Calculated properties

Crystal  Space group  Method  Result  experiment
FrLiMgI4  No. 125  DFT-r2SCAN  computed band gap 4.50 eV  -
CaLaFeO4  I4mm  DFT-r2SCAN  energy of formation -2.86 eV per atom  -
Cs2KScCl6  No. 225  DFT (LDA)  density 3.18 g/cm³  -
HgHfSe2  No. 166  DFT-r2SCAN  net moment 0.00 μB per atom  -
HeZnTe  No. 216  HSEsol  energy of formation -0.24 eV per atom  -
manganese(II) oxide  No. 36  r²SCAN+U  computed band gap 0.94 eV  MnO (Fm-3m): band gap 3.6 eV
bismuth selenide  No. 12  r²SCAN+D4  volume 29.2 Å³ per atom  Bi2Se3 (R-3m): volume 28.38 Å³/atom (diffraction)
LiScZr2Se6  P-31m  r²SCAN+rVV10  energy of formation -1.66 eV per atom  -